DFT results

Q: What does MACE-MPA-0 (machine-learned potential) give for Nb$_{2}$TaCrN$_{4}$ [R$\bar{3}$m]?
A: The second-order elastic constant C$_{44}$ is 115.5 GPa.

Q: What does PBEsol give for Mo?
A: The second-order elastic constant C$_{44}$ is 111.7 GPa.
In the lab, it shows a C44 of 107 GPa (bcc (A2)).

Task: estimate the SevenNet-l3i5 (machine-learned potential) result for BaSnHf2O6 [P4/mmm].
Answer: second-order elastic constant C$_{44}$ 58.83 GPa, ν$_{VRH}$ 0.290, speed of sound (longitudinal, polycrystalline) 5.719 km s⁻¹, aggregate shear-wave velocity V$_{S}$ 3.110 km s⁻¹ and Θ$_{D}$ (elastic) 423.2 K

Q: What does PBE give for Sn2SSe [P4/mmm]?
A: The second-order elastic constant C$_{44}$ is 18.90 GPa.

Task: estimate the GFN1-xTB (tight binding) result for Ge$_{5}$C$_{3}$ [P3m1].
Answer: second-order elastic constant C$_{44}$ 2.46 GPa

Q: What does MACE-MPA-0 (machine-learned potential) give for SrCaHf2O6 [P4/mmm]?
A: The second-order elastic constant C$_{44}$ is 66.03 GPa, the ν$_{VRH}$ is 0.274, the speed of sound (longitudinal, polycrystalline) is 6.444 km s⁻¹, the aggregate shear-wave velocity V$_{S}$ is 3.596 km s⁻¹ and the Θ$_{D}$ (elastic) is 494.6 K.

Q: What does revPBE give for bcc Cr (remark: doubtful)?
A: The second-order elastic constant C$_{44}$ is 100.9 GPa, the ν$_{VRH}$ is 0.284, the speed of sound (longitudinal, polycrystalline) is 7.509 km s⁻¹, the aggregate shear-wave velocity V$_{S}$ is 4.121 km s⁻¹ and the Θ$_{D}$ (elastic) is 602.2 K.
When it is measured, the C44 is 100.8 GPa (single crystal, 300 K), the Poisson's ratio is 0.21 (bcc), the longitudinal speed of sound is 6608 m/s (293 K), the transverse speed of sound is 4005 m/s (293 K) and the Debye temperature is 630 K (bcc).

Q: What does PET-OMat-S (machine-learned potential) give for Ga$_{4}$Cu$_{3}$Ba [P4/mmm]?
A: The second-order elastic constant C$_{44}$ is 25.11 GPa, the ν$_{VRH}$ is 0.327, the speed of sound (longitudinal, polycrystalline) is 3.620 km s⁻¹, the aggregate shear-wave velocity V$_{S}$ is 1.837 km s⁻¹ and the Θ$_{D}$ (elastic) is 228.4 K.

Task: estimate the PBEsol result for Hg$_{6}$S$_{4}$SeTe [P3m1].
Answer: second-order elastic constant C$_{44}$ 11.44 GPa

Q: What does SevenNet-l3i5 (machine-learned potential) give for SnZnCdGeO$_{6}$ [R3]?
A: The second-order elastic constant C$_{44}$ is 20.62 GPa, the ν$_{VRH}$ is 0.372, the speed of sound (longitudinal, polycrystalline) is 5.512 km s⁻¹, the aggregate shear-wave velocity V$_{S}$ is 2.489 km s⁻¹ and the Θ$_{D}$ (elastic) is 365.9 K.

Q: What does MACE-MPA-0 (machine-learned potential) give for V$_{2}$Ta$_{2}$CN$_{3}$ [P3m1]?
A: The second-order elastic constant C$_{44}$ is 104.6 GPa.

Q: What does SevenNet-l3i5 (machine-learned potential) give for Ge$_{2}$ZrHfO$_{6}$ [P4/mmm]?
A: The second-order elastic constant C$_{44}$ is 35.81 GPa, the ν$_{VRH}$ is 0.336, the speed of sound (longitudinal, polycrystalline) is 6.278 km s⁻¹, the aggregate shear-wave velocity V$_{S}$ is 3.124 km s⁻¹ and the Θ$_{D}$ (elastic) is 433.6 K.